{"compound": "inverse trirutile Cr2WO6", "method": "r²SCAN+U+rVV10", "calculated E_g (direct) [eV]": 1.98, "calculated E_g (with SOC) [eV]": 1.73}
{"compound": "CeThN2", "space_group": "R-3m", "method": "r2SCAN", "compression modulus [GPa]": 138}
{"compound": "pyrite-type RuTe2", "method": "HSE06", "calculated electronic band gap [eV]": 0.72, "experiment": "band gap = 0.39 eV (single crystal, optical absorption)"}
{"compound": "Pb2ZrTiO6", "space_group": "P4mm", "method": "the study of doping limits (r²SCAN, against HSE06's band edges)", "n-type doping limit (E_CBM − E_F) [eV]": 0.92, "p-type doping limit above the VBM [eV]": 0.95}
{"compound": "AgZnInSe3", "space_group": "Cm", "method": "DD-r²SCANH with spin-orbit coupling", "calculated electronic band gap [eV]": 1.11}
{"compound": "Ge3AsTe6", "space_group": "P21/m", "system": "scheme: MBD-FI, parts: layers", "method": "HSE06 without dispersion (on r²SCAN+rVV10's structures)", "exfoliation energy (HSE06, no vdW correction) [meV/Å^2]": 4.9}
{"compound": "211 MAX phase Nb2AlC(10-10) slab", "method": "r2SCAN", "remark": "on (10−10), with the saddle 0.36 eV below the gas", "kinetic barrier to dissociative adsorption of H2O gas with the r2SCAN meta-GGA [eV]": 0.00}
{"compound": "SrCu2O2(100) slab", "space_group": "I41/amd", "method": "r2SCAN", "remark": "may be polar", "surface energy [J/m2]": 0.96}
{"compound": "MnNb3Se6", "space_group": "P6322", "method": "r²SCAN+rVV10", "largest local moment [μ_B]": 4.17, "saturation magnetization [T]": 0.24, "absolute DOS spin polarization at E_F [%]": 49, "ferromagnetic stabilization energy relative to the lowest competing magnetic order [meV per magnetic atom]": 4}
{"compound": "Heusler ScPd2Sn", "method": "r2SCAN", "mean atomic volume [A^3/atom]": 17.5, "experiment": "volume = 17.19 Å³/atom (diffraction)"}
{"compound": "Mg7CdIn8Se16S4", "space_group": "P3m1", "method": "HSE06+D3", "calculated electronic band gap [eV]": 1.68}
{"compound": "ilmenite-type ZnTiO3", "space_group": "R-3", "method": "derived from HSE06, and from the study of self-trapping (r²SCAN, with the carrier's self-interaction removed), with any spin-orbit correction", "calculated conduction band minimum relative to the small hole polaron level, with any spin-orbit correction to E_g [eV]": 3.84}
{"compound": "Ra2ZrS4", "space_group": "Pnma", "method": "HSE06", "calculated E_g (direct) [eV]": 3.46, "calculated E_g (with SOC) [eV]": 3.46}
{"compound": "Pr2Zr3O8Br2", "space_group": "Pbcn", "method": "r2SCAN", "ΔH_f [eV per atom]": -3.40}
{"compound": "HfTa2", "space_group": "P63/mmc", "method": "r2SCAN", "volumetric mass density [g/cc]": 15.19, "energy relative to competing phases [meV per atom]": 70, "cohesive energy E_c [eV per atom]": 7.36, "density of states at the Fermi level [per eV per atom]": 1.66}
{"compound": "Zr2C", "space_group": "P-3m1", "method": "PBEsol", "net magnetization [μB/atom]": 0.00}
{"compound": "Ti4AlC3", "space_group": "P63/mmc", "method": "r2SCAN", "volumetric mass density [g/cc]": 4.38, "energy relative to competing phases [meV per atom]": -2, "cohesive energy E_c [eV per atom]": 6.56, "density of states at the Fermi level [per eV per atom]": 0.23}
{"compound": "Y2FeSbO7", "space_group": "Imma", "method": "r2SCAN", "largest local moment [μ_B]": 3.91, "saturation magnetization [T]": 0.00, "ferromagnetic stabilization energy relative to the lowest competing magnetic order [meV per magnetic atom]": -92}
{"compound": "Sc3Ag4Al4", "space_group": "Immm", "method": "r2SCAN", "net magnetization [μB/atom]": 0.03}
{"compound": "Ni5Si", "space_group": "Cmmm", "method": "r2SCAN", "volumetric mass density [g/cc]": 8.51, "energy relative to competing phases [meV per atom]": 28, "cohesive energy E_c [eV per atom]": 4.92, "density of states at the Fermi level [per eV per atom]": 0.82}
{"compound": "ordered Ga0.75Al0.25P", "space_group": "I-42m", "method": "DD-RSH-CAM with spin-orbit coupling", "calculated minimum direct energy gap less the fundamental gap with the dielectric-dependent range-separated hybrid DD-RSH-CAM [eV]": 0.00}
{"compound": "ordered Mg0.4Cd0.6Se", "space_group": "I-4m2", "method": "QSGW with the vertex", "fundamental gap from vertex-corrected quasiparticle self-consistent GW [eV]": 2.91, "smallest direct gap in vertex-corrected quasiparticle self-consistent GW [eV]": 2.91}
{"compound": "RbCuZrTe3", "space_group": "Cmcm", "method": "r²SCANh", "ΔH_f [eV per atom]": -1.01}
{"compound": "Y5Re2O12", "space_group": "C2/m", "method": "r2SCAN", "ΔH_f [eV per atom]": -3.18}